First-principles data

zinc-blende gallium mononitride (F-43m, #216), substitutional P impurity at the N site (PN), site fraction 1/27 by GGA-PBEsol => substitution energy 2.37 eV
monoclinic strontium zinc tungstate, (010) surface plane, film 5.6 angstroms in thickness by PBE0@PBE => calculated smallest direct gap 5.515 eV
rock-salt ZnO (Fm-3m), (001) surface, 6.4 Å film by MACE-MPA-0 (machine-learned potential) => surface formation energy 0.70 J/m2
Ni-Fe compound NiFe (C2, #5) by PET-OMat-S (machine-learned potential) => V/N 11.2 Å³/atom; vs experiment: NiFe (P4/mmm): volume 11.49 Å³/atom (diffraction)